Simulation summary

rev-vdW-DF2 gives As1 F1 Pb1 Sn1 (space group No. 38) a formation energy of -0.67 eV per atom. GGA-PBEsol predicts that AuTe2I (space group Pmma) (-2.4% biaxial strain in the (001) plane) has an energy relative to the unstrained cell of 6.804 meV/atom and a mean in-plane stress, positive in tension of -1.511 GPa. r2SCAN+rVV10 gives Mn1 N2 Sn1 (space group No. 156) a magnetic moment of 0.72 μB per atom. PET-MAD-S 1.6 (machine-learned potential) predicts that Ni2GeSi (space group Pmc21) has a volume of 12.6 Å³ per atom. GGA-PBE predicts that Al1 Cu1 (space group No. 221) has a volume of 13.4 Å³ per atom. As measured, Al1 Cu1 (C2/m) has a volume of 14.03 Å³/atom (diffraction). GGA-PBE gives Al1 Ir1 (space group No. 221) (on the lattice of CoAl) a bulk modulus of 470 GPa. GGA-PBEsol gives Ba1 Mg1 O7 Te2 (space group No. 40) (-1.5% uniaxial strain along [100]) a calculated smallest direct gap of 2.114 eV. SevenNet-0+D3(BJ) (machine-learned potential) predicts that Cu2 O1 (space group No. 224) (-1.2% biaxial strain in the (111) plane) has an energy relative to the unstrained cell of -1.081 meV/atom and a mean in-plane stress, positive in tension of 1.145 GPa. revPBE predicts that orthorhombic ZnGeN2 (space group Pna21) (-1.5% biaxial strain in the (001) plane) has a hole mass (harmonic mean over directions) of 0.495 m_e. rev-vdW-DF2 predicts that Cd1 O2 Sn1 (space group No. 129) has a lattice constant a of 4.053 Å, a lattice constant c of 8.006 Å, a density of 6.644 g/cm³, a mean distance to the nearest neighbour of 2.241 Å, a shortest distance from Sn to its first shell of neighbours of 2.295 Å and a longest distance from Sn to its first shell of neighbours of 2.295 Å. PBE+U predicts that K2Ni3O4 (space group C2/c) has a calculated gap between filled and empty bands at the mesh's k-points, which can be wider than the band gap (0 if under 0.1 eV) of 1.96 eV. HSE03 gives R8 Si (space group R-3) (+1% biaxial strain in the (0001) plane) a calculated band gap of 0.19 eV. Measurements on unstrained Si (diamond cubic, Fd-3m) find a band gap of 1.1 eV. vdW-DF-cx predicts that Mo1 N2 Nb1 (space group No. 194) (+2.4% uniaxial strain along [0001], other dimensions held) has a density of states within about 0.2 eV of the Fermi level of 0.351 states/eV per atom. rigid-ion Morse (force field) gives O6 Sn1 Sr2 Zr1 (space group No. 38) a shear modulus (Hill average) of 97.37 GPa, a Young's modulus (Hill average) of 244.9 GPa, a Poisson's ratio (Hill average) of 0.257, a longitudinal speed of sound in a polycrystal of 7.215 km/s, a transverse speed of sound in a polycrystal of 4.124 km/s and an elastic Debye temperature of 566.7 K. r²SCAN gives Mn1 O3 Zr1 (space group No. 161) (remark: not the ground state) an electron effective mass of 2.17 electron masses. GW (G0W0 from PBE) gives t-ZrO2 (-0.5% biaxial strain in the (001) plane) a calculated band gap of 5.62 eV. In experiments on unstrained ZrO2 (tetragonal, P42/nmc), the band gap is 5.8 eV. PET-OMat-S (machine-learned potential) gives C2 Hf1 N6 Nb7 (space group No. 25) a volume of 11.2 Å³ per atom. GGA-PBE predicts that Ba2 O6 P1 Ta1 (space group No. 123) has a density of states within about 0.2 eV of the Fermi level of 0.046 states/eV per atom. SCAN gives O4 Sc1 Ta1 (space group No. 36) (remark: doubtful: it includes the strain energy of another functional's geometry) a formation energy of -3.38 eV per atom. HSE06 predicts that Al1 Cu1 F4 (space group No. 65) has a calculated smallest direct gap of 2.959 eV. MACE-MPA-0 (machine-learned potential) gives Co1 Cu6 Pt1 (space group No. 187) a formation energy of 0.04 eV per atom. PET-OMAD-S (machine-learned potential) predicts that Cd1 Hg2 Se3 (space group No. 8) has a formation energy of -0.32 eV per atom. r2SCAN+rVV10 gives Co6 Mo1 Nb1 (space group No. 187) (-3.6% uniaxial strain along [11-20]) a density of states within about 0.2 eV of the Fermi level of 0.527 states/eV per atom, a spin polarisation near the Fermi level of -23.92 % and a largest spin moment on one atom of 0.913 μB. GFN1-xTB (tight binding) predicts that ordered Si2.5Ge0.5N4 (space group No. 6) (+3% biaxial strain in the (001) plane) has an electron effective mass of 1.04 electron masses. MACE-MPA-0+D3(BJ) (machine-learned potential) predicts that Mg1 O4 Sn1 Zn2 (space group No. 111) (-0.8% uniaxial strain along [001]) has a volume of 13.6 Å³ per atom. GGA-PBEsol predicts that a sheet of ZrSnSe4 (+0.75% biaxial strain in its plane) has an energy relative to the unstrained cell of 1.086 meV/atom and a mean in-plane stress, positive in tension of 0.542 N/m. LDA predicts that Re1 S2 Te2 Zr1 (space group No. 187) has a volume of 21.8 Å³ per atom. r²SCAN gives Mo1 Se4 Sn1 (space group No. 10) (remark: doubtful: it includes the strain energy of another functional's geometry) a formation energy of -0.37 eV per atom. PET-OMat-S (machine-learned potential) predicts that NaLi2CuS2 (space group P-6m2) has an elastic constant C11 of 62.63 GPa, an elastic constant C12 of 94.34 GPa, an elastic constant C13 of 23.91 GPa, an elastic constant C33 of 51.29 GPa and an elastic constant C44 of 16.40 GPa. revTPSS predicts that Cd1 Mn1 Te2 (space group No. 47) (+2.4% shear strain between [010] and [100]) has a largest spin moment on one atom of 4.151 μB. GGA-PBE gives Au1 In3 Sn1 (space group No. 8) (-2% uniaxial strain along [010]) a longest distance from In to its first shell of neighbours of 3.215 Å and a mean transverse strain of 0.892 %. r²SCAN predicts that K3AgO2 (space group Pn-3m) (at 4 GPa) has a lattice constant a of 6.024 Å, a density of 3.907 g/cm³, a mean distance to the nearest neighbour of 2.608 Å and a mean distance from the Ag site to its 4 nearest neighbours of 2.608 Å. As measured, K3AgO2 (P212121) at ambient pressure has a density of 3.45 g/cm³ (single crystal).